trigonal In5GaN3As3 (P3m1) was studied in GGA-PBEsol, where its volume equals 16.8 Å³ per atom. tetragonal WPt7 (I4/mmm) was studied in MACE-MPA-0 (machine-learned potential), where its volume equals 15.6 Å³ per atom. cubic Rb3VTe4 (I-43m) was studied in HSE, where its volume equals 43.0 Å³ per atom. rhombohedral Sc4Pt2PdNi (R-3m) (at 8 GPa) was studied in PET-OMAD-S (machine-learned potential), where its volume equals 15.9 Å³ per atom. Within PET-OMat-S (machine-learned potential), tetragonal YHf4Co5 (P4/mmm) is found to have a volume of 16.3 Å³ per atom. Within CHGNet 0.3.0+D3(BJ) (machine-learned potential), orthorhombic AsH3 (Ama2) is found to have a volume of 11.0 Å³ per atom. orthorhombic HfTa2C (Cmmm) was studied in MACE-MPA-0 (machine-learned potential), where its volume equals 16.0 Å³ per atom. Within mBEEF, tetragonal TiCoAl2 (P4/mmm) is found to have a volume of 13.5 Å³ per atom. Within GGA-PBEsol, Hg3AsCl3 (Pm) is found to have a volume of 29.2 Å³ per atom. Within PET-OMat-S (machine-learned potential), cubic MgZn3Te4 (P-43m) is found to have a volume of 30.8 Å³ per atom. orthorhombic Zn4SSe3 (Amm2) (-0.5% uniaxial strain along [010]) was studied in r²SCAN, where its volume equals 21.9 Å³ per atom. TiZr3S4Se4 (P3m1) (+0.5% uniaxial strain along [1-100]) was studied in r²SCAN+D3(BJ), where its volume equals 23.3 Å³ per atom. tetragonal Pd9AgBi2 (P4/mmm) (at 6 GPa) was studied in GGA-PBEsol, where its volume equals 15.7 Å³ per atom. orthorhombic Au2Ag6Bi (Immm) (at 1.5 GPa) was studied in r²SCAN, where its volume equals 18.5 Å³ per atom. SrMoO3 (Imma) was studied in r²SCAN, where its volume equals 12.6 Å³ per atom. Within r²SCAN, Cu2HgSiSeTe3 (Cm) (Cm order with 67% unlike pairs) is found to have a volume of 26.6 Å³ per atom. Experiment gives unstrained Mg3BN3 (P63/mmc) a volume of 12.46 Å³/atom (diffraction). Within SOGGA11, Mg3BN3 (P4/mmm) (-0.75% biaxial strain in the (100) plane) is found to have a volume of 10.5 Å³ per atom. Sn3Ge3C2 (R3m) was studied in PET-MAD-S 1.6 (machine-learned potential), where its volume equals 19.5 Å³ per atom. Within r²SCAN, tetragonal TaNb2Mn3 (I4/mmm) (I4/mmm order with 67% unlike pairs) is found to have a volume of 14.2 Å³ per atom. HfCoGe (Pnma) was studied in SevenNet-l3i5 (machine-learned potential), where its volume equals 15.3 Å³ per atom. Within r²SCAN+D3(BJ), orthorhombic Zr2NbReS8 (Imm2) is found to have a volume of 20.3 Å³ per atom. Within GGA-PBEsol, cubic K2SnF6 (Fm-3m) is found to have a volume of 16.8 Å³ per atom. Within r²SCAN+rVV10, orthorhombic Cr2OSeBr2 (Pmmn) (at 1 GPa) is found to have a volume of 20.1 Å³ per atom. Within OFR2, Ir3Pt2Al5 (P4/mmm) is found to have a volume of 13.8 Å³ per atom.